Simulation summary

An ultrathin sheet of Ge1 S8 Sn3 (+1% uniaxial strain along the shortest lattice vector) was studied in GGA-PBE, where its electron affinity equals 5.86 eV.
In the lab, Ga3 In2 N5 (alloy, P63mc) shows a band gap of 2.05 eV (film, optical transmission). Ga3 In2 N5 (space group R3m, rhombohedral) (shear strain of +1.5% between the [1-100] and [11-20] directions) was studied in GGA-PBEsol (remark: doubtful: the gap is so narrow that the bands may be crossed or inverted), where its calculated minimum direct band gap equals 0.136 eV.
Sr2ZrNbO6 (space group I4/m) was studied in MACE-MPA-0 (machine-learned potential), where its minimum optical phonon frequency ω_min at the Γ point (imaginary modes negative) equals -72.79 cm-1.
Experimentally, In1 Se1 (phase not stated) has a band gap of 1.26 eV (bulk). In1 Se1 (space group F-43m, cubic) was studied in optB88-vdW, where its calculated band gap Eg equals 0.00 eV.